{"compound": "Sr₂Pd₂Ge", "space_group": "Fdd2", "system": "(010) facet, Ge termination above Sr", "method": "r²SCAN", "work function [eV]": 3.09}
{"compound": "Ti₂Ir", "space_group": "I4/mmm", "system": "(110) facet, Ti₂Ir termination above Ti₂Ir", "method": "r²SCAN", "outer atoms move out from slab middle (Ti) [Å]": 0.02, "outer atoms move out from slab middle (Ir) [Å]": -0.12}
{"compound": "A-La₂O₃", "system": "germanium on the lanthanum site paired with interstitial hydrogen (Ge_La–Hᵢ)", "method": "HSE06", "remark": "the host may rearrange around Ge_La–H_i(0)", "transition level above valence band (+2/0) [eV]": 3.21, "transition level below conduction band (+2/0) [eV]": 2.10}
{"compound": "Sr₃AlAs₃", "space_group": "Cmce", "system": "magnesium on the aluminum site (Mg_Al)", "method": "r2SCAN+rVV10 with HSE06 band edges", "remark": "further charges may be stable", "transition level above valence band (0/-1) [eV]": 0.23, "transition level below conduction band (0/-1) [eV]": 1.36}
{"compound": "PtSi", "space_group": "P4/nmm", "system": "(001) facet, Pt termination above Si", "method": "r²SCAN", "tensile surface stress averaged over directions [N/m]": 2.5}
{"compound": "wurtzite ZnSe", "space_group": "P6₃mc", "system": "small electron polaron", "method": "r²SCAN", "remark": "no self-trapped carrier was found", "trapping energy [eV]": 0.00}
{"compound": "4H-SiC", "space_group": "P63mc", "system": "Cl on C's site", "method": "HSE06", "remark": "shallow levels aren't counted", "highest stable charge [e]": 3, "lowest stable charge [e]": -1}
{"compound": "TiSnS₃", "space_group": "Pnma", "system": "(101) facet, Sn termination above S and S, from the bulk band edges", "method": "r2SCAN+rVV10", "ionization potential [eV]": 4.86}
{"compound": "β-Si₃N₄", "system": "carbon on the nitrogen site paired with magnesium on the silicon site (C_N–Mg_Si)", "method": "HSE06", "remark": "C_N–Mg_Si can rearrange into a lower defect", "transition level above valence band (+2/+1) [eV]": 0.29, "transition level below conduction band (+2/+1) [eV]": 5.48, "transition level above valence band (+1/0) [eV]": 0.61, "transition level below conduction band (+1/0) [eV]": 5.16, "transition level above valence band (0/-1) [eV]": 1.59, "transition level below conduction band (0/-1) [eV]": 4.18}
{"compound": "Zn₄(P₂S₆)₃", "space_group": "C2/m", "system": "(111) facet, a half layer of S termination above S (out of ZnS), Zn (out of ZnS), PS, a half layer of S and S", "method": "r2SCAN+rVV10", "outer atoms move out from slab middle (S) [Å]": -0.06}
{"compound": "CsK2Ho(PO4)2", "space_group": "P-3m1", "system": "Mg on Ho's site", "method": "r2SCAN with HSE06 band edges", "remark": "further charges may be stable", "zero phonon line (electron capture at charge 0) [eV]": 5.00, "relaxation energy (electron capture at charge 0) [eV]": 1.38, "mean phonon energy (electron capture at charge 0) [meV]": 72, "lower bound on the Huang Rhys factor (electron capture at charge 0)": 19.3, "classical barrier to nonradiative capture (electron capture at charge 0) [eV]": 2.36, "emission peak if radiative (electron capture at charge 0) [eV]": 3.61}
{"compound": "Ag₂PdF₄", "space_group": "I4/mmm", "system": "(213) facet, F (out of AgF₂) termination above AgF (out of AgF₂) and Pd, from the bulk band edges", "method": "HSE06", "electron affinity [eV]": 4.35}
{"compound": "SrRuO₄", "space_group": "I4₁/a", "method": "r²SCAN", "energy above hull [meV/atom]": 0.0, "cohesive energy [eV/atom]": 5.05, "density [g/cm³]": 4.80}
{"compound": "NiBi", "space_group": "Cmcm", "system": "phosphorus dissolved at low concentration", "method": "r²SCAN", "remark": "it replaces Bi", "heat of solution at saturation [eV]": 1.12, "change of volume [Å³ per solute atom]": -2.9}
{"compound": "Ca₃WO₆", "space_group": "R-3", "system": "fluorine on the oxygen site (F_O), 18f site at (0.03, 0.19, 0.4), most favorable growth conditions for the defect", "method": "r2SCAN with HSE06 band edges", "remark": "further charges may be stable", "formation energy with Fermi level at valence band top (charge +1) [eV]": -2.99, "formation energy with Fermi level at valence band top (charge 0) [eV]": 0.65}
{"compound": "CuSnIrS₄", "space_group": "Imma", "system": "(100) facet, a half layer of Sn termination above S, from the bulk band edges", "method": "HSE06", "ionization potential [eV]": 5.59}
{"compound": "Nd2AuP2O", "space_group": "C2/m", "system": "(40-3) surface, ending in P over O", "method": "r²SCAN", "tensile surface stress averaged over directions [N/m]": 1.1}
{"compound": "Ba₂CaReO₆", "space_group": "P-1", "system": "(100) facet, BaO₂ termination above O and, on the other side, Ca termination above BaO₂", "method": "r²SCAN", "mean surface energy [J/m²]": 1.09, "mean tensile surface stress averaged over directions [N/m]": 1.1}
{"compound": "CuHgInTe3", "space_group": "Cm", "system": "(100) surface, ending in HgTe over CuTe", "method": "r2SCAN+rVV10", "work function [eV]": 5.19}
{"compound": "GdAgSi", "space_group": "P-62m", "system": "(10-10) facet, a half layer of Ag termination above GdAgSi", "method": "r²SCAN", "work function [eV]": 3.67}
{"compound": "Bi₂WO₄(TeO₃)₂", "space_group": "C2/c", "system": "tellurium vacancy (V_Te), at the allowed chemical potentials that minimize its formation energy", "method": "r2SCAN+rVV10 with HSE06 band edges", "remark": "further charges may be stable", "formation energy with Fermi level in mid gap [eV]": 3.42}
{"compound": "VO₂(M1)", "system": "(010) facet, O termination above V", "method": "r²SCAN", "outer atoms move out from slab middle (O) [Å]": 0.07}
{"compound": "wurtzite ZnO", "space_group": "P6₃mc", "system": "zinc divacancy (V_Zn–V_Zn)", "method": "r²SCAN", "metastable transition level above valence band (-2/-3) [eV]": 0.90}
{"compound": "TaSe₂", "space_group": "R-3m", "system": "(0001) facet, Se termination above Ta", "method": "r2SCAN+rVV10", "work function [eV]": 4.83, "measured": "TaSe2 (P63/mmc): work function 5.5 eV (film, 4 layers, in-situ ultraviolet photoemission)"}